| crystal | space group | case | experiment | theory | remark | result |
|---|---|---|---|---|---|---|
| In4GaNAs4 | I-4 | (100) surface, 18.2 Å film | - | r2SCAN | - | CBM depth below vacuum 4.41 eV |
| Sc2GeSe4 | R3m | neutral Ge-on-Se antisite (site 2 of 4), 28-atom cell | - | rVV10 | - | mean density of states in a window of roughly ±0.4 eV centred on E_F 0.327 states/eV per atom |
| Y4InSe3 | I4/mmm, tetragonal | - | - | BEEF-vdW | - | mean density of states in a window of roughly ±0.4 eV centred on E_F 0.315 states/eV per atom |
| ordered Mg0.5Cd0.5SiP2 | I-4, tetragonal | antimony atom occupying a cadmium lattice site, 1 in 4 | - | SevenNet-l3i5 (machine-learned potential) | - | ΔE_sub 1.29 eV |
| Y3Zn2Ga | P-3m1, trigonal | - | - | PET-MAD-S 1.6 (machine-learned potential) | - | average volume per atom 22.7 A^3/atom |
| VNbO4 | I41/a, tetragonal | - | - | r2SCAN | - | E_form -2.73 eV/atom |
| olivine cobalt(III) phosphate | - | - | ordered moment = 3.1 μB (for Co, neutron powder diffraction) | r2SCAN+rVV10 | not the ground state | largest local magnetic moment (spin contribution) 3.030 μB |
| LaHfP2 | R-3m, rhombohedral | neutral phosphorus monovacancy, 28-atom cell, from the pure elements | - | MS-PBEl | doubtful: it includes the strain energy of another functional's geometry | formation enthalpy 3.34 eV |
| half-Heusler MgPdSb | F-43m, cubic | (110) surface plane, 6.6 Å film | - | r2SCAN | - | surface formation energy 0.99 J/m^2 |
| Ta4RhCo | P4/mcc, tetragonal | (101) surface plane, 7.8 Å film | - | r2SCAN | - | surface formation energy 2.81 J/m^2 |
| Hf2Co2In | P4/mbm, tetragonal | - | - | HSEsol | - | calculated bandgap energy 0.00 eV |
| Sc5Ir4Ga | P4/mmm | neutral Sc-on-Ir antisite (site 1 of 2), 40-atom cell | - | r2SCAN | doubtful: the moment doesn't fit the electron count, so bands are partly filled on this k-mesh | total spin magnetic moment of the cell 0.891 μB; largest local magnetic moment (spin contribution) 0.280 μB |
| Ta2Mo2C3 | C2/m, monoclinic | (001) surface plane, 5.2 Å film | - | r2SCAN | - | nearest-neighbor distance averaged over all atoms 2.053 Å; geometric slab thickness excluding atomic radii 3.422 Å; minimum nearest-neighbour distance 1.964 Å |
| RuPdPtO6 | P312 | - | - | LDA | doubtful: it includes the strain energy of another functional's geometry | mixing energy relative to RuPd2O6 and RuPt2O6 in the P-31m structure -3.603 meV per atom |
| CsVSSe2 | P-1, triclinic | - | - | r2SCAN | - | cell parameter a 6.078 Å; unit-cell edge length b 7.523 Å; cell parameter along the c axis 7.999 Å; volumetric mass density 4.134 g/cm3; nearest-neighbor distance averaged over all atoms 2.537 Å; minimum nearest-neighbour distance 2.214 Å |
| LaAg2Zn | R-3m, rhombohedral | (10-10) surface plane, 7.9 Å film | - | HSE06 | doubtful: it includes the strain energy of another functional's geometry | surface formation energy 0.80 J/m^2 |
| 3R-silver aluminate | - | cobalt atom occupying an aluminum lattice site, 1 in 16 | - | r2SCAN | - | ΔE_sub 4.71 eV |
| La9Co2NiBi3 | P-3m1, trigonal | - | - | N12 | doubtful: it includes the strain energy of another functional's geometry | E_form -0.47 eV/atom |
| rutile-type calcium chloride | - | (101) surface plane, 10.4 Å film | - | vdW-DF | - | IP 7.14 eV |
| ordered Hf0.75Ti0.25N | P4/mmm, tetragonal | - | - | LDA | - | mean density of states in a window of roughly ±0.4 eV centred on E_F 0.354 states/eV per atom |
| Pt3Cu4 | R3, rhombohedral | neutral interstitial boron, 28-atom cell, Pt-rich | - | r2SCAN+SOC | - | formation enthalpy 0.43 eV |
| NaCoF3 | Pnma, orthorhombic | - | volume = 11.83 Å³/atom (293 K, diffraction) | HSE06 | not the ground state | average volume per atom 11.9 A^3/atom |
| BaCe2ZnS5 | I4/mcm, tetragonal | - | a = 7.91, c = 13.658 Å (tetragonal) | PBEsol | - | cell parameter a 7.718 Å; cell parameter along the c axis 13.50 Å |
| MgCd3Zn2Te5S | Cm, monoclinic | - | - | PET-OMat-S (machine-learned potential) | - | VRH shear modulus G 15.25 GPa; isotropic Young's modulus in the Voigt–Reuss–Hill (VRH) scheme 40.36 GPa; max. Γ phonon freq. (computed cell) 264.8 cm-1; mixing energy relative to MgCd3Zn2S6 and MgCd3Zn2Te6 in the Cm structure 41.18 meV per atom; Voigt-Reuss-Hill Poisson ratio ν_VRH 0.323; longitudinal wave speed c_L in a polycrystal 3.399 km s⁻¹ |